Simulation summary

Task: estimate the r²SCAN result for permingeatite (Cu<sub>3</sub>SbSe<sub>4</sub>) (+2% strain applied along the [001] axis).
Answer: volume 23 Å^3/atom
Measurements on unstrained Cu3SbSe4 (I-42m) find a volume of 22.59 Å³/atom (diffraction).

Task: estimate the GW (G0W0@r2SCAN) result for a nanosheet of Sn<sub>4</sub>Se<sub>3</sub>Te (ε<sub>biax</sub> = +1.5% in plane).
Answer: calculated minimum direct energy gap 2.252 eV

Task: estimate the GGA-PBEsol result for CrMnPt<sub>4</sub>Al<sub>2</sub> in P4/mmm, no. 123 (remark: not the ground state).
Answer: volume 14 Å^3/atom

Q: What does MS-B86bl give for NiAuIn in Imma (remark: doubtful: it includes the strain energy of another functional's geometry)?
A: The enthalpy of formation is -0.2 eV per atom.

Task: estimate the HSE06@PBE result for InGaPAs in Cm, no. 8 (+2% strain applied along the [001] axis).
Answer: calculated band-gap energy 0.6 eV

Task: estimate the GLLB-SC result for SrMoS<sub>4</sub> in I4<sub>1</sub>/amd, no. 141.
Answer: calculated minimum direct energy gap 2.141 eV

Q: What does r²SCAN give for AlMoIrRh in Pmmm?
A: The DOS within ~0.2 eV of E<sub>F</sub> is 0.978 states/eV per atom, the average Fermi velocity is 3.359 10⁵ m/s, the G<sub>Hill</sub> is 57.01 GPa, the Young's modulus (Voigt–Reuss–Hill average) is 159.1 GPa, the VRH Poisson's ratio is 0.396 and the longitudinal sound velocity v<sub>l</sub> (polycrystalline) is 5.242 km/s.

Task: estimate the HSE result for Rh2O3(II)-type Fe<sub>2</sub>O<sub>3</sub>.
Answer: net magnetic moment μ 2.0 μ_B/atom
As measured, Fe2O3 (γ, defect spinel, Fd-3m) has a saturation moment per atom of 0.472 μB (4.2 K).

Task: estimate the LDA result for ZnPd<sub>2</sub>Ag in Fm-3m, no. 225.
Answer: volume 14 Å^3/atom

Task: estimate the r²SCAN result for Cs<sub>2</sub>ScAgCl<sub>6</sub> in Fm-3m, no. 225.
Answer: harmonic mean of the directional hole effective masses 0.962 m₀

Q: What does r2SCAN+D3(BJ) give for CH4N2Se in Pmc21?
A: The calculated minimum direct energy gap is 3.222 eV.

Task: estimate the SCAN result for HfPdNiAl in F-43m, no. 216.
Answer: volume 15 Å^3/atom

Q: What does Hartree-Fock give for MoAlF6 in Fm-3m?
A: The largest atomic spin magnetic moment is 2.733 Bohr magnetons.

Task: estimate the r2SCAN+SOC result for Pt<sub>6</sub>InAl in P4/mmm, no. 123.
Answer: DOS within ~0.2 eV of E<sub>F</sub> 0.667 states/eV per atom

Task: estimate the GGA-PBEsol result for MgCoGaO4 in Imma (remark: doubtful: the gap is so narrow that the bands may be inverted).
Answer: conduction-band effective mass 0.65 m₀

Q: What does GGA-PBEsol give for RuIr<sub>2</sub>Co in Pmmm, no. 47 (spiral order, spins rotating in 120° steps)?
A: The calculated band-gap energy is 0.0 eV.

Q: What does HSEsol give for Ba3CoC4 in C2/m?
A: The DOS within ~0.2 eV of E<sub>F</sub> is 0.287 states/eV per atom.

Q: What does r²SCAN give for InGaO3 in P61 (-3% uniaxial strain along [0001])?
A: The conduction-band effective mass is 0.33 m₀.

Q: What does r2SCAN+D3(BJ) give for C<sub>6</sub>HBr<sub>2</sub>N<sub>3</sub>O<sub>6</sub> in C2, no. 5 (3 GPa)?
A: The unit cell dimension a is 9.808 Å, the b-axis length is 7.768 Å, the length of lattice vector c is 5.909 Å, the mass density is 2.816 g/cc, the average nearest-neighbor distance is 1.320 Å and the shortest center-to-vertex distance in the C coordination polyhedron is 1.077 Å.
Experimentally, C6HBr2N3O6 (C2) has a = 10.404, b = 8.095, c = 6.319 Å (296.2 K, X-ray diffraction, on the paper's own axes).

Q: What does r²SCAN give for UCd<sub>2</sub>O<sub>5</sub> in C2/c, no. 15 (+3% biaxial strain parallel to (001), zero out-of-plane strain)?
A: The average nearest-neighbor distance is 2.110 Å.

Q: What does SevenNet-l3i5 (machine-learned potential) give for Ca2Ni3 in P-3m1?
A: The G<sub>Hill</sub> is 20.71 GPa, the Young's modulus (Voigt–Reuss–Hill average) is 54.42 GPa, the elastic tensor component C<sub>11</sub> is 145.9 GPa, the elastic tensor component C<sub>12</sub> is 77.43 GPa, the elastic tensor component C<sub>13</sub> is 9.92 GPa and the elastic tensor component C<sub>33</sub> is 48.87 GPa.

Task: estimate the PBEsol+DMFT result for MnFePdNi in P2/m, no. 10 (remark: not the ground state).
Answer: largest local d moment surviving at long times in the paramagnet 3.614 Bohr magnetons and largest instantaneous d-shell moment m<sub>inst</sub> 3.755 Bohr magnetons

Task: estimate the r²SCAN result for BaGaO3 in Pm-3m.
Answer: DOS within ~0.2 eV of E<sub>F</sub> 1.124 states/eV per atom, G<sub>Hill</sub> 47.51 GPa, Young's modulus (Voigt–Reuss–Hill average) 128.4 GPa, elastic tensor component C<sub>11</sub> 221.1 GPa, elastic tensor component C<sub>12</sub> 104.9 GPa and elastic tensor component C<sub>44</sub> 41.51 GPa

Q: What does r²SCAN give for FeNiAl<sub>2</sub> in P4/mmm, no. 123?
A: The volume is 12 Å^3/atom.

Task: estimate the HSE06+D3 result for TlGaSSe in P3m1.
Answer: calculated band-gap energy 0.9 eV

Task: estimate the PBEsol+SOC result for URh2Ge2 in I4/mmm.
Answer: net magnetic moment μ 0.0 μ_B/atom

Task: estimate the HSE result for HfVNb<sub>2</sub>N<sub>2</sub> in Amm2, no. 38.
Answer: volume 13 Å^3/atom

Task: estimate the r2SCAN+SOC result for Fr<sub>4</sub>MgP<sub>2</sub> in R-3m, no. 166.
Answer: enthalpy of formation -0.4 eV per atom

Task: estimate the r²SCAN result for CrPd3Au in C2/c (no spin) (remark: doubtful: it includes the strain energy of another functional's geometry).
Answer: total energy with respect to the ferromagnetically initialized calculation 1467 meV per Cr atom

Q: What does LDA give for Pb<sub>3</sub>SnMgTe<sub>5</sub> in R3m, no. 160 (uniaxial [11-20] strain of -3%, laterally clamped)?
A: The conduction-band effective mass is 0.14 m₀.

Task: estimate the r²SCAN result for Hf<sub>6</sub>TiMnPd<sub>4</sub> in I4mm, no. 107 (remark: not the ground state; doubtful).
Answer: net magnetic moment μ 0.2 μ_B/atom

Q: What does HSE give for In<sub>4</sub>N<sub>2</sub>PAs in Pm, no. 6?
A: The calculated band-gap energy is 0.0 eV.